optPBE-vdW gives 3R β-CCuNS (space group R3m) (uniaxial [11-20] strain of +1%) a mean atomic volume of 17.8 Å3/atom. Experiment gives unstrained CCuNS (Pbca) a volume of 16.53 Å³/atom (diffraction).

HSE06 gives orthorhombic BaN<sub>3</sub>Ta (space group Cmcm) a mean atomic volume of 17.8 Å3/atom.

PBEsol gives orthorhombic Ga<sub>3</sub>N<sub>4</sub>Y (space group Pmm2) (same cell size and shape as InGa<sub>3</sub>N<sub>4</sub>) (remark: without LO-TO splitting) an ω<sub>max</sub>(Γ) of 703 1/cm.

r²SCAN predicts that AuInSTe (space group I212121) (on the lattice of AgInSTe) (remark: without LO-TO splitting) has an ω<sub>max</sub>(Γ) of 269 1/cm.

r²SCAN gives NiAs-type IrSn (remark: without LO-TO splitting) an ω<sub>max</sub>(Γ) of 173 1/cm.

HSE06 gives tetragonal In<sub>2</sub>SbSe (space group P4/mmm) a mean atomic volume of 26.4 Å3/atom.

SCAN+rVV10 gives rhombohedral GaLaPd<sub>2</sub> (space group R-3m) a DOS near E<sub>F</sub> (about ±0.2 eV) of 0.511 states/eV per atom and a Fermi-surface average of v<sub>F</sub> of 5.810 10⁵ m/s.

PBEsol gives orthorhombic AgCu<sub>2</sub>Sn (space group Amm2) (remark: without LO-TO splitting) an ω<sub>max</sub>(Γ) of 202 1/cm.

SevenNet-0 (machine-learned potential) gives tetragonal AlMgPt<sub>2</sub>Sr (space group I-4m2) an E<sub>form</sub> of -0.91 eV/atom.

r²SCAN-L gives tetragonal AuGaNi<sub>2</sub> (space group P4/mmm) (biaxially strained by -1.2% in the (001) plane) a DOS near E<sub>F</sub> (about ±0.2 eV) of 0.480 states/eV per atom, a Fermi-surface average of v<sub>F</sub> of 2.056 10⁵ m/s, a total energy per atom referenced to zero strain of 2.025 meV/atom and an avg. in-plane stress (+ = tension) of -2.219 GPa.

PBEsol gives tetragonal ordered MnCo<sub>2</sub>Al<sub>1.5</sub>In<sub>1.5</sub> (space group I4/mmm) (remark: doubtful: two programs disagree under PBEsol) a mean atomic volume of 13.5 Å3/atom.

v2-sregTM predicts that rhombohedral AuCa<sub>2</sub>Co<sub>3</sub> (space group R-3m) has a DOS near E<sub>F</sub> (about ±0.2 eV) of 0.630 states/eV per atom, a spin polarisation in the vicinity of the Fermi level of -49.70 % and a maximum local spin moment of 1.487 Bohr magnetons.

r²SCAN gives rhombohedral ordered Ba<sub>2</sub>NBr<sub>0.5</sub>I<sub>0.5</sub> (space group R-3m) a density of 5.312 g/cc, an average distance from each atom to its closest neighbor of 2.998 angstrom, an a of 4.175 angstrom, a length of lattice vector c of 48.72 angstrom and an average distance from the Ba site to its 3 nearest neighbors of 2.814 angstrom.

SevenNet-0 (machine-learned potential) gives HfPd6Zn (space group P4/mmm) (+0.75% biaxial strain in the (001) plane) a mean atomic volume of 15.9 Å3/atom.

HSE06 predicts that monoclinic Cd<sub>2</sub>MgSeTe<sub>2</sub> (space group Cm) (at 8 GPa) has a calculated electronic band gap of 2.37 eV.

HSE06 gives AlB2-type B<sub>2</sub>Y (space group P6/mmm) a DOS near E<sub>F</sub> (about ±0.4 eV) of 0.236 states/eV per atom.

LDA predicts that rhombohedral Bi<sub>3</sub>InS<sub>6</sub> (space group R3m) (biaxially strained by +3% in the (0001) plane) has a calculated electronic band gap of 0.34 eV.

PBEsol gives Be3Cd3S5Se (space group P3m1) a conduction-band effective mass of 0.25 m₀.

PBEsol predicts that tetragonal In<sub>3</sub>Sn (space group I4/mmm) (remark: without LO-TO splitting) has an ω<sub>max</sub>(Γ) of 113 1/cm.

r²SCAN+rVV10 gives monoclinic Ag<sub>3</sub>C<sub>6</sub>Cs<sub>2</sub>K (space group C2/m) a conduction-band effective mass of 0.50 m₀.

PBEsol+DMFT gives tetragonal Au<sub>2</sub>RhZn<sub>4</sub> (space group I4/mmm) a largest long-lived d-shell local moment in the paramagnetic state of 0.032 Bohr magnetons, a max. d-shell μ<sub>inst</sub> of 1.056 Bohr magnetons and a quasi-particle mass in units of the bare band mass of 1.030.

PBEsol predicts that monoclinic Cd<sub>2</sub>MgS<sub>6</sub>Zn<sub>3</sub> (space group Cm) has a low-frequency dielectric constant of 9.0.

r²SCAN+SOC predicts that orthorhombic Cl<sub>2</sub>CuLi<sub>4</sub>N (space group Immm) has an E<sub>form</sub> of -1.19 eV/atom.

r²SCAN predicts that tetragonal CuIn<sub>4</sub>Ni (space group P4/mmm) has an E<sub>form</sub> of -0.13 eV/atom.

HSEsol predicts that tetragonal Ba<sub>2</sub>FO<sub>3</sub>Sc (space group P4/nmm) (uniaxial strain ∥ [001]: -2.4%, transverse dimensions constant) has a calculated electronic band gap of 5.12 eV.

PBEsol predicts that tetragonal ordered Ta<sub>0.5</sub>Nb<sub>0.5</sub>Mn (space group P4/mmm) has a DOS near E<sub>F</sub> (about ±0.2 eV) of 0.305 states/eV per atom, a Fermi-surface average of v<sub>F</sub> of 4.623 10⁵ m/s, a Voigt–Reuss–Hill shear modulus of 107.5 GPa, a Young's modulus (Voigt–Reuss–Hill average) of 281.9 GPa, an elastic stiffness c11 of 483.0 GPa and an elastic stiffness c12 of 131.7 GPa.

HSE06 gives MgZrCo4 (space group F-43m) a net magnetic moment μ of 1.05 μ_B/atom.

r²SCAN gives tetragonal Cu<sub>2</sub>In<sub>2</sub>SbSn (space group P-4m2) a mean atomic volume of 21.8 Å3/atom.

HSE06 gives orthorhombic BiLiRb<sub>2</sub> (space group Cmcm) (biaxially strained by +1% in the (001) plane) a calculated electronic band gap of 0.77 eV.

LDA predicts that tetragonal FeIr<sub>2</sub>Ta (space group I-4m2) (remark: not the ground state) has a DOS near E<sub>F</sub> (about ±0.2 eV) of 0.882 states/eV per atom, a Fermi-surface average of v<sub>F</sub> of 3.379 10⁵ m/s and a maximum local spin moment of 0.000 Bohr magnetons.

PBEsol+D3(BJ) predicts that monoclinic ordered BaGa<sub>2</sub>Se<sub>0.5</sub>S<sub>1.5</sub>Te<sub>2</sub> (space group Pm) has a conduction-band effective mass of 0.40 m₀.

HSE06 gives rhombohedral CoLa<sub>2</sub>NiO<sub>6</sub> (space group R-3) a net magnetic moment μ of 0.30 μ_B/atom.